DFT results

CeFe₃B₂ (P6/mmm)
functional: PET-OMat-S (machine-learned potential)
volume per atom: 11 Å³ per atom

Bi-IV (Cmce), +1.5% uniaxial strain along [001]
functional: PBEsol
longest Bi–neighbour distance in the first coordination sphere: 3.683 Å
average lateral strain: -0.565 %

Pt5Zn3 (Pbam)
functional: HSE03
N(E) within ~0.4 eV of E$_{F}$: 0.410 states/eV per atom

AgHg$_{2}$GaTe$_{4}$ (I-4, No. 82)
functional: r²SCAN
C$_{44}$: 21.51 GPa
Poisson's ratio from the Hill-averaged bulk and shear moduli: 0.340
polycrystalline longitudinal sound velocity: 3.049 km/s
transverse wave speed c$_{T}$ in a polycrystalline solid: 1.501 km/s
Debye temperature Θ$_{D}$ from the average sound velocity: 156.5 K

Ca₂YRuO₆ (C2/m, no. 12), constrained to the Ca₂ScRuO₆ lattice
functional: HSE06
calculated bandgap: 2.1 eV

Ag$_{8}$Cu (C2/m, No. 12)
functional: EAM (force field)
volume per atom: 17 Å³ per atom

CrSn$_{2}$TaO$_{8}$ (Immm, No. 71)
functional: r²SCAN
E$_{f}$: -2.3 eV/atom

PdPt4Ni3 (I4/mmm)
functional: PBEsol
N(E) within ~0.2 eV of E$_{F}$: 1.527 states/eV per atom
degree of spin polarisation around E$_{F}$: -31.74 %
largest on-site spin moment: 0.728 μ_B

Ca$_{2}$Pd$_{3}$As (R-3m, No. 166)
functional: PBEsol
volume per atom: 18 Å³ per atom

fcc In
functional: optPBE-vdW
volume per atom: 28 Å³ per atom
measured: In (I4/mmm): volume = 26.14 Å³/atom (diffraction)

Au$_{3}$PS$_{4}$ (I-42m, No. 121)
functional: PET-OMat-S (machine-learned potential)
lowest ω$_{opt}$(Γ) (< 0 if imaginary): -40.93 cm-1

Ca$_{5}$Ir$_{3}$S$_{12}$ (P-62m, No. 189)
functional: r²SCAN
N(E) within ~0.4 eV of E$_{F}$: 0.644 states/eV per atom